We ran r2SCAN meta-GGA on intermetallic FePd₆Sn [P4/mmm] and found that its average volume per atom is 15.2 Å³/atom.
We ran r2SCAN meta-GGA on niobium iron silicide (Nb₂Fe₃Si) [P6₃/mmc] and found that its average volume per atom is 13.4 Å³/atom.
When RuH₂Cl₆ [C2/c] is calculated with r2SCAN+rVV10, the average volume per atom is 21.6 Å³/atom.
We ran r2SCAN meta-GGA on yttrium chromium boride (YCr₂B₆) [Immm] and found that its average volume per atom is 9.2 Å³/atom.
When radium scandium tantalum oxide (Ra₂ScTaO₆) [Fm3̄m] is calculated with r2SCAN meta-GGA, the average volume per atom is 14.5 Å³/atom.
We ran r2SCAN+rVV10 on Cs₄AsF [C2/c] and found that its average volume per atom is 43.9 Å³/atom.
When C₃H₅NO₃ [P2₁/c] is calculated with r2SCAN+rVV10, the average volume per atom is 8.4 Å³/atom. When it is measured, the volume is 9.04 Å³/atom (105 K, diffraction).
When ordered Ba₀.₅Ca₀.₅S [P4/nmm] is calculated with r2SCAN+rVV10, the average volume per atom is 28.1 Å³/atom.